DFT results

B2 VRu (Pm-3m)
functional: PBEsol
density: 9.594 g/cm³
mean distance to the nearest neighbour: 2.576 Å
lattice constant a: 2.974 Å
mean distance from the V site to its 8 nearest neighbours: 2.576 Å
experimental value: a = 3.003 Å (polycrystal, X-ray diffraction)

Nb3Mo5N8 (Cm)
functional: PET-MAD-S 1.6 (machine-learned potential)
energy of formation: -0.80 eV per atom

rock salt lead(II) telluride, +1.2% uniaxial strain along [001]
functional: PBEsol
volume: 33.7 Å³ per atom
experimental value: unstrained PbTe (Fm-3m): volume 29.18 Å³/atom (diffraction)

open-framework elemental silicon (Si24) (Cmcm)
functional: CHGNet 0.3.0 (machine-learned potential)
remark: without LO-TO splitting
top optical phonon: 375 cm⁻¹
experimental value: Si (Fd-3m): highest zone-centre phonon 520 cm⁻¹ (Raman scattering)

Ga2AlPAs2 (P3m1)
functional: WC
calculated smallest direct gap: 0.967 eV

Zn2Al2S5 (P-3m1)
functional: LDA
energy of formation: -0.93 eV per atom

PbFCl (P63/mmc), -1% uniaxial strain along [0001]
functional: SCAN
volume: 20.4 Å³ per atom
experimental value: unstrained PbFCl (P4/nmm): volume 20.31 Å³/atom (diffraction)

Li2Bi (Fd-3m), on the lattice of Au2Bi
functional: PBEsol
density of states within about 0.2 eV of the Fermi level: 0.543 states/eV per atom

Ga2AlSb3 (P63mc)
functional: PW91
remark: doubtful: the gap is so narrow that the bands may be inverted
hole mass (harmonic mean over directions): 0.062 m_e

LiCaAgAl (F-43m), at 2.5 GPa
functional: PBEsol
remark: without LO-TO splitting
top optical phonon: 329 cm⁻¹

B-phase vanadium(IV) oxide, +5.4% shear strain between [010] and [001]
functional: PBE
net moment: 0.33 μB per atom

ordered Sn0.2Ge0.8Se0.2Te0.8 (Cm)
functional: HSE06
calculated smallest direct gap: 0.881 eV